[r2SCAN+rVV10] Rb3CrS3 in P-1: volume = 30 Å³/atom
[DFT (r2SCAN)] Pm(CN2)Cl in P21/m: volume = 15 Å³/atom
[DFT (r2SCAN)] ScMg2In in Cmcm: volume = 22 Å³/atom
[DFT (r2SCAN)] CoNiRh2 in P4/mmm: volume = 13 Å³/atom
[DFT (r2SCAN)] Ba3BeON2 in P4/mmm: volume = 21 Å³/atom
[DFT (r2SCAN)] Fe2WAl in P4/mmm: volume = 13 Å³/atom
[DFT (r2SCAN)] Ca2Ag4Zn3Al in P-4m2: volume = 20 Å³/atom
[r2SCAN+rVV10] PbAcAgS3 in P2_1/m: volume = 26 Å³/atom
[DFT (r2SCAN)] K4NaCd3F12 in Im-3m: volume = 16 Å³/atom
[DFT (r2SCAN)] SrNiCuSi in R3m: volume = 19 Å³/atom
[DFT (r2SCAN)] LaRuZn in P-62m: volume = 20 Å³/atom
[DFT (r2SCAN)] NiPt12Zn3 in P4/mmm: volume = 15 Å³/atom
[DFT (r2SCAN)] ScMgGa in P6_3/mmc: volume = 19 Å³/atom
[r2SCAN+rVV10] C20H17ClN2O4 in P1: volume = 10 Å³/atom; vs experiment: volume = 10.29 Å³/atom (296 K, diffraction)
[DFT (r2SCAN)] Co3B in Cmcm: volume = 9 Å³/atom; vs experiment: Co3B (Pnma): volume = 9.54 Å³/atom (diffraction)
[DFT (r2SCAN)] TiPd4Au5 in P-1: volume = 16 Å³/atom